Formula, Symmetry, Case, Method, Remark, Volume [A^3/atom], lab value
RuO2, Pa-3, at 3 GPa, DFT-PBE, -, 9.5, RuO2 (P42/mnm) at ambient pressure: volume = 10.45 Å³/atom (diffraction)
ZrVSe4, Pc, +1.6% biaxial strain in the (001) plane, SevenNet-l3i5 (machine-learned potential), doubtful: it relaxed to a cell whose proportions differ from the given one's by over 8%, 21.5, -
HfNbTi2Si4, Pmmm, at 5 GPa, DFT-PBEsol, -, 14.7, -
ordered W0.25Mo0.75Se2, Pmm2, +1.5% biaxial strain in the (010) plane, GFN1-xTB (tight binding), doubtful: it relaxed to a cell whose proportions differ from the given one's by over 8%, 20.3, -
BaSrZrSnO6, F-43m, -1% biaxial strain in the (001) plane, rigid-ion Morse (force field), -, 14.0, -
CdSnO2, P4mm, -, r2SCAN+D3(BJ), -, 16.7, -
CoNi4Si10, R-3m, +1.5% uniaxial strain along [0001], DFT (LDA), -, 12.8, -
CdSiCS, P3m1, -0.5% uniaxial strain along [0001], DFT-PBEsol, -, 15.4, -
In6Sb5N, P31m, -2.4% biaxial strain in the (0001) plane, PET-OMAD-S (machine-learned potential), -, 29.3, -
BiSb3Te6, R3m, -0.5% biaxial strain in the (0001) plane, PBE+D3(BJ), -, 31.8, -
InGaAlP3, P3m1, -, LAK, -, 22.8, -
BaPbTi2O6, P4/mmm, -, PET-OMAD-S (machine-learned potential), -, 12.3, -
In5GaTe2Se4, P3m1, +3.6% biaxial strain in the (0001) plane, PET-OMAD-S+D3(BJ) (machine-learned potential), -, 29.4, -
PtSi, Pm-3m, -, PET-OMAD-S (machine-learned potential), -, 14.2, PtSi (Pnma): volume = 14.79 Å³/atom (diffraction)
C2Si3, Cm, -, non-SCC DFTB (tight binding), -, 13.9, -
Zn6SeTe5, P3m1, -, DFT-PBEsol, -, 27.0, -
In3PAsSb, Imm2, -, PET-MAD-S 1.6+D3(BJ) (machine-learned potential), -, 29.1, -
Na2Be3S4, P-6m2, +2.4% biaxial strain in the (0001) plane, DFT-PBEsol, -, 20.6, -
NiAlF5, C2/m, -, CHGNet 0.3.0 (machine-learned potential), -, 11.7, -
SbGaN2, R3m, -, MACE-MPA-0 (machine-learned potential), -, 17.3, -
ordered Ta0.5Nb0.5Bi, Imm2, -, LAK, -, 24.1, -
ordered Mg0.2Zn0.8O, Cm, -1.2% biaxial strain in the (100) plane, DFT-PBE, -, 12.2, -
AuSbSSe, R3m, -, PBE+D3(BJ), -, 21.8, -
CaPbTi2O6, P4/mmm, at 2 GPa, MACE-MPA-0 (machine-learned potential), -, 12.0, -
ordered Sn0.375Si0.125Ge0.5, P3m1, -, DFT-PBE, -, 27.9, -
Ga3B2P3Sb2, R3m, at 4 GPa, DFT-PBE, -, 19.1, -
ZrTaTe4, P-3m1, -1.5% uniaxial strain along [11-20], rev-vdW-DF2, -, 27.8, -
rock-salt potassium fluoride, -, -, PBEsol+D3(BJ), -, 17.8, volume = 19.11 Å³/atom (diffraction)
Co4InBi, P-6m2, -, MACE-MPA-0 (machine-learned potential), -, 14.5, -
calcium sulfate, F-43m, +1% uniaxial strain along [111], PBEsol+D3(BJ), -, 25.1, unstrained CaSO4 (Cmcm): volume = 12.73 Å³/atom (diffraction)
Y10FeAl3, P63/mmc, -, DFT-PBE, -, 26.9, -
AlB2-type zirconium diboride, -, -, DFT (r2SCAN), -, 10.3, volume = 10.18 Å³/atom (diffraction)